r2SCAN+rVV10 gives Cs2CdI4 [C222_1, no. 20] a volume of 48.2 Å³/atom. In the lab, Cs2CdI4 (P21/m) shows a volume of 48.51 Å³/atom (diffraction).

r2SCAN gives Be2GaAsTe2 [P3m1] a volume of 22.7 Å³/atom.

r2SCAN+rVV10 predicts that antifluorite K2PdCl6 has a volume of 24.8 Å³/atom. In experiments on it, the volume is 24.86 Å³/atom (diffraction).

PBE predicts that MgGe2F6 [Pnnm, no. 58] has a volume of 20.3 Å³/atom.

r2SCAN+U gives Mn2PtTiO6 [R3, no. 146] a volume of 10.9 Å³/atom.

r2SCAN predicts that AcOBr [P4/nmm, no. 129] has a volume of 23.5 Å³/atom. In the lab, AcOBr (P4/nmm) shows a volume of 22.62 Å³/atom (diffraction).

PBE predicts that Cs2Ni2CrS4 [Cmcm, no. 63] has a volume of 26.5 Å³/atom.

PBE predicts that Lu2MnSe4 spinel has a volume of 26.8 Å³/atom.